CaLu2S4 (Pnma): calculated and measured properties

Volume: calculated: HSE06 hybrid DFT 23.56 Å³/atom; r2SCAN meta-GGA 22.56 Å³/atom | lab: 22.62 Å³/atom (diffraction)
Density: calculated: r2SCAN meta-GGA 5.45 g/cm³; HSE06 hybrid DFT 5.22 g/cm³ | lab: 5.41 g/cm³ (orthorhombic); 5.43 g/cm³ (Yb3S4 type, X-ray density, X-ray diffraction)